Calculated properties

DFT-r2SCAN predicts that Cd2PbSe3 (P3m1) has a calculated E_gap of 1.28 eV. DFT-PBEsol gives NZn2 (Pnnm) (constrained to the Co2N lattice) a calculated E_gap of 0.00 eV. DFT-PBEsol predicts that Hf2N2S (Immm) (ε_[010] = -1.2%, uniaxial) has a calculated E_gap of 2.09 eV. DFT-HSE06 gives C3NbVW (I4mm) (ε_[100] = +1%, uniaxial) a calculated E_gap of 0.00 eV. TM predicts that BTeZr2 (P63/mmc) has a calculated E_gap of 0.00 eV. DFT-PBEsol gives Ta3Co5 (Cmmm) a calculated E_gap of 0.00 eV. DFT-PBEsol gives Cu3Hf2Rh (P4mm) (at p = 16 GPa) a calculated E_gap of 0.00 eV. Experiment gives unstrained LaGaO3 (Pnma) a band gap of 4.4 eV. HISS gives orthorhombic perovskite lanthanum gallate (biaxially strained by +1.5% in the (001) plane, cell otherwise fixed) a calculated E_gap of 6.15 eV. In experiments on Si0.5Ge0.5 (alloy, amorphous), the optical gap is 1.43 eV (film, hydrogenated a-Si,Ge:H, about 50 at.% Ge, magnetron sputtered, Tauc plot). DFT-HSE06 gives ordered Si0.5Ge0.5 (R-3m) (biaxially strained by +1.5% in the (0001) plane, cell otherwise fixed) a calculated E_gap of 1.03 eV. DFT-PBEsol gives AlCdCuTe3 (Cm) a calculated E_gap of 0.55 eV. HSE12s predicts that ordered AgIn2.5Al0.5 (I4/mmm) has a calculated E_gap of 0.00 eV. DFT-PBEsol gives ordered Al3.5Ga0.5CO4 (Cm) a calculated E_gap of 3.57 eV.